Q: What does r2SCAN give for trigonal LaInAlGe$_2$ (P3m1) (on the lattice of SrInAlGe2)?
A: The calculated band gap is 0.00 eV.

Task: estimate the HSE06 result for Sr3Ti2ZrO9 (P-3m1).
Answer: calculated band gap 3.75 eV

Task: estimate the HSE12 result for tetragonal W$_2$Mo$_2$GeSi$_7$ (P4mm).
Answer: calculated band gap 0.00 eV

Q: What does r2SCAN+D4 give for ε-InSe (P$\bar{6}$m2)?
A: The calculated band gap is 0.82 eV.
As measured, it has a band gap of 1.31 eV (4 K, near-band-edge photoluminescence peak).